Compound	Symmetry	Case	measured	Functional	Remark	Result
HfSnSe4	Cmmm	-	-	GGA-PBE	doubtful: it includes the strain energy of another functional's geometry	total-energy difference E − E_R-3m -69.13 meV/atom
NiAs-type scandium monotelluride	-	+3% biaxial strain in (0001), no Poisson relaxation	-	PET-OMat-S (machine-learned potential)	-	strain energy 17.24 meV/atom; average in-plane normal stress (+ tensile, − compressive) 3.309 GPa
SnSiC2	P-4m2, tetragonal	-	-	GGA-PBE	-	average volume per atom 13.2 Å³/atom
wurtzite zinc(II) selenide	-	-	ZnSe (zinc blende, F-43m): highest zone-centre phonon 205 cm⁻¹ (powder, 300 K, Raman scattering)	Stillinger-Weber (force field)	without LO-TO splitting	maximum zone-center phonon frequency (no LO-TO splitting) 338 cm^-1